DFT results

With r²SCAN+rVV10, we obtain for F4KTi in Cmcm a mean atomic volume of 15.4 Å3/atom. With r²SCAN+rVV10, we obtain for F6RbV in R-3m a mean atomic volume of 14.9 Å3/atom. Calculations on C4TaTi3 in Pm-3m with r²SCAN yield a mean atomic volume of 10.4 Å3/atom. Measurements on AuNa2Sb (Cmcm) find a volume of 25.62 Å³/atom (diffraction). With r²SCAN, we obtain for AuNa2Sb in Cmcm a mean atomic volume of 25.7 Å3/atom. With r²SCANh, we obtain for fluorite-type rhodium dihydride a mean atomic volume of 6.7 Å3/atom. With GGA-PBE, we obtain for Pt5GaSb2 in Pbam (no spin) a mean atomic volume of 18.2 Å3/atom. With r²SCAN, we obtain for Ca4Fe2Ti2O11 in Cc a mean atomic volume of 11.8 Å3/atom. Experiment gives PbP2O6 (P21/c) a volume of 13.91 Å³/atom (diffraction). With HSEsol, we obtain for PbP2O6 in P-31m a mean atomic volume of 10.8 Å3/atom. With r²SCAN+U, we obtain for Cr2O6V in Pna2_1 a mean atomic volume of 9.7 Å3/atom. With r²SCAN, we obtain for CaO2 in P63/mmc a mean atomic volume of 14.2 Å3/atom. With GGA-PBE, we obtain for Ca2Cl6V in R-3 a mean atomic volume of 30.0 Å3/atom. Calculations on LaO2Tl in R-3m with r²SCAN+rVV10 yield a mean atomic volume of 19.0 Å3/atom.